Computed values

Within HSE06+D3(BJ), In3Ga5Se5S3 in P3m1 (at p = 4 GPa) (remark: without LO-TO splitting) is found to have a highest-frequency Γ mode without LO–TO splitting of 350 1/cm. Within r2SCAN+D3(BJ)-ATM, TaHf2Mo3Al2 in C2 is found to have a DOS near E_F (about ±0.2 eV) of 1.007 states/eV per atom. Within r2SCAN+D3(BJ), Cu2TeI6 in R-3 is found to have an E_f of -0.37 eV atom⁻¹. B3N2P in C222 was studied in mTASK, where its directionally averaged hole effective mass (harmonic mean) equals 0.359 m0. EuCo2P2 in I4/mmm was studied in PBEsol+SOC, where its calculated band gap E_g equals 0.00 eV. Experiment gives it a band gap of 0 eV (a metal, no gap). Within PBEsol, SbInSe2 in Cm (remark: doubtful: it relaxed to a cell whose proportions differ from the given one's by over 8%; without LO-TO splitting) is found to have a highest-frequency Γ mode without LO–TO splitting of 166 1/cm. Zn2CdHgS3Se in Amm2 ((100) in-plane biaxial strain of +0.75%) was studied in r2SCAN (remark: without LO-TO splitting), where its highest-frequency Γ mode without LO–TO splitting equals 296 1/cm. Within r2SCAN, Al3PAsSb in P3m1 is found to have a density of 3.540 g cm⁻³, a mean nearest-neighbour (NN) spacing of 2.461 Å, a lattice parameter a of 4.082 Å, a lattice constant c of 20.06 Å and a ⟨d_NN⟩ (Al site, 4-fold coordination) of 2.505 Å. KGaGeSeS3 in P1 was studied in LDA (remark: without LO-TO splitting), where its highest-frequency Γ mode without LO–TO splitting equals 385 1/cm. Within r2SCAN, MgAl2HfO6 in R3 is found to have an elastic modulus C33 of 291.2 GPa, an elastic modulus C44 of 105.1 GPa, a Poisson's ratio from the Hill-averaged bulk and shear moduli of 0.264, a longitudinal sound velocity v_l (polycrystalline) of 7.524 km/s, a speed of sound (shear waves, polycrystal) of 4.264 km/s and a Debye characteristic temperature from elastic data of 661.8 K. Within r2SCAN+rVV10, Ag2Al2SSe3 in C2 (+1.2% uniaxial strain along [100]) is found to have an elastic strain energy of 0.452 meV atom⁻¹ and a uniaxial stress (tension positive) of 0.522 GPa. Within PBEsol, MgLa2Zn in Fm-3m (remark: without LO-TO splitting) is found to have a highest-frequency Γ mode without LO–TO splitting of 209 1/cm. Within PBEsol, Rb2LiBi in Cmcm (+1% biaxial strain in the (001) plane) is found to have a calculated band gap E_g of 0.37 eV. Within HSE06, BaMo2O4 in I4_1/amd (in the unit cell of CaMo2O4) is found to have a calculated band gap E_g of 1.72 eV. NiW3B4 in Cm was studied in PET-OMat-S (machine-learned potential) (remark: doubtful: the cell and its end members may not have kept one structure), where its ΔH_mix relative to WB (Cmcm) and NiB (Cmcm) equals 46.97 meV atom⁻¹. Within HSE06, SnF3 in Fm-3m is found to have a calculated E_g^dir of 4.680 eV. NiRhAl2 in P3m1 was studied in OFR2, where its volume equals 13.4 Å³/atom. Within HSE06, Cd4SiGeO8 in F-43m is found to have a calculated E_g^dir of 2.586 eV. Within PBEsol, MgZrIrIn in F-43m (uniaxial strain ∥ [110]: +3%, transverse dimensions constant) is found to have a lowest optical phonon frequency at Γ (imaginary shown as negative) of 111.1 1/cm. In3GaS3Se3 in R3 (-1% biaxial strain in the (0001) plane) was studied in PBEsol, where its lowest optical phonon frequency at Γ (imaginary shown as negative) equals 47.98 1/cm. Within MS-PBEl, PtPN in P213 is found to have a ΔH_mix relative to PtN2 (Pa-3) and PtP2 (Pa-3) of -127.6 meV atom⁻¹. K2Li2SeTe in P4mm was studied in PET-MAD-S 1.6 (machine-learned potential), where its volume equals 27.1 Å³/atom. SrCdSSe in R3m was studied in PET-OMat-S+D3(BJ) (machine-learned potential), where its lowest optical phonon frequency at Γ (imaginary shown as negative) equals 80.78 1/cm. Within SG4, gamma-Nb4N3 in I4/mmm is found to have a volume of 11.6 Å³/atom.